How well do first-principles methods describe quadruple perovskite CaCu3Mn4O12 (Im-3)?

Lattice constant a
- expt.: 7.241 Å (cubic perovskite-like, X-ray diffraction)
- calculated, PBE: 7.251 Å
- calculated, r2SCAN: 7.214 Å

Volume
- expt.: 9.49 Å³/atom (diffraction)
- calculated, r2SCAN: 9.26 Å³/atom
- calculated, PBE: 9.5 Å³/atom
- calculated, r²SCAN+U: 9.33 Å³/atom
- calculated, PET-OMat-S (machine-learned potential): 10.09 Å³/atom

Curie temperature
- expt.: 355 K (A-site-ordered perovskite)
- calculated, r2SCAN: 202 K